Computed values

## V<sub>2</sub>FeAgO<sub>7</sub> (P-1)
r2SCAN+U results
remark: without scattering by spins
a-axis lattice thermal conductivity κ<sub>lat</sub> at 300 K (r2SCAN+U, phonon BTE): 1.67 W m⁻¹ K⁻¹
lattice thermal conductivity along the b axis at 300 K (BTE, r2SCAN+U): 1.70 W m⁻¹ K⁻¹
c-axis lattice thermal conductivity at 300 K from the Boltzmann transport equation with r2SCAN+U: 1.68 W m⁻¹ K⁻¹
maximum directional κ<sub>L</sub> at 300 K from the r2SCAN+U phonon Boltzmann transport equation: 1.77 W m⁻¹ K⁻¹
r2SCAN+U BTE mean phonon thermal conductivity at 300 K neglecting phonon-isotope scattering: 1.70 W m⁻¹ K⁻¹

## antimony oxychloride (SbOCl) (P2<sub>1</sub>/c)
r2SCAN+rVV10 results
bulk elastic modulus: 21 GPa

## Ni<sub>3</sub>Li<sub>2</sub>O<sub>5</sub> (R-3m)
DFT (r2SCAN) results
remark: the magnetic order is undecided
highest magnetic moment on any atom: 1.29 μ_B
volume magnetization μ<sub>0M</sub>: 0.55 T
magnitude of the spin polarization at the Fermi level: 100 %
energy advantage of parallel spin alignment over the best alternative arrangement: 4 meV per magnetic atom

## Co<sub>4</sub>KTe<sub>4</sub> (Amm2), (0 0 1) facet
DFT (r2SCAN) results
remark: may be polar
surface energy per unit area: 0.26 J/m²

## α-PbO2-type SnO2 (Pbcn)
DFT (r2SCAN) results
crystallographic density D<sub>x</sub>: 7.03 g/cc
energy relative to the most stable decomposition products: 17 meV atom⁻¹
cohesive energy: 4.83 eV per atom
measured: SnO2 (cassiterite, P42/mnm): density 6.99 g/cm³ (pure material); SnO2 (tetragonal, P42/mnm): cohesive energy 1370 kJ/mol (atomization energy at 0 K)

## ordered Ba<sub>0.5</sub>Sr<sub>0.5</sub>YAlTiO<sub>6</sub> (Cm)
DD-RSH-CAM with spin-orbit coupling results
calculated excess of the smallest direct bandgap over the fundamental bandgap at the DD-RSH-CAM level: 0.00 eV

## clinopyroxene zinc metasilicate
DFT (r2SCAN) results
highest principal lattice thermal conductivity (LTC) at 300 K from an r2SCAN phonon BTE calculation: 5.54 W m⁻¹ K⁻¹

## Ho<sub>3</sub>AsSeS (Imm2), pH: 7
a Pourbaix diagram (r2SCAN+rVV10, with tabulated energies of ions and oxides) results
energy above the Pourbaix hull at pH = 7 and E = 1.23 V: 5.45 eV per atom
fraction of non-O, non-H atoms dissolved or released as gas at pH 7 and 1.23 V: 67 %
volume ratio of oxygen-containing solid products to the parent phase at pH 7 and 1.23 V: 0.5

## MoVLiO<sub>6</sub> (R3)
DD-r2SCANH with spin-orbit coupling results
calculated band gap E<sub>g</sub>: 4.17 eV

## CaO (P63/mmc)
hybrid DFT (HSE06) results
calculated band gap E<sub>g</sub>: 5.30 eV
measured: CaO (rocksalt, Fm-3m): band gap 6.9 eV

## 21R hexagonal perovskite Mn<sub>5</sub>Ca<sub>2</sub>Ba<sub>7</sub>O<sub>20</sub>
harmonic phonons (r2SCAN, with PBEsol+U's Born charges) results
r2SCAN frequency of the lowest optical mode at Γ (negative values denote imaginary frequencies): -28 cm-1
largest vibrational wavenumber at the Brillouin-zone centre (r2SCAN, LO shift omitted): 887 cm-1
minimum r2SCAN phonon frequency at cell-doubling zone-boundary points (negative if imaginary): -28 cm-1
softest unstable phonon frequency calculated with the r2SCAN functional (negative, or 0 if there is none): -28 cm-1
maximum phonon frequency (r2SCAN): 905 cm-1

## WCu<sub>2</sub>PbO<sub>6</sub> (Pbca)
r2SCAN+U results
spin-spiral energy gain over the lowest collinear state: 0.0 meV per magnetic atom
magnitude of the spin-spiral wave vector q: 0 ° per nm
spin-spiral turn angle between the closest neighbors that turn, measured from collinear alignment: 0.00 degrees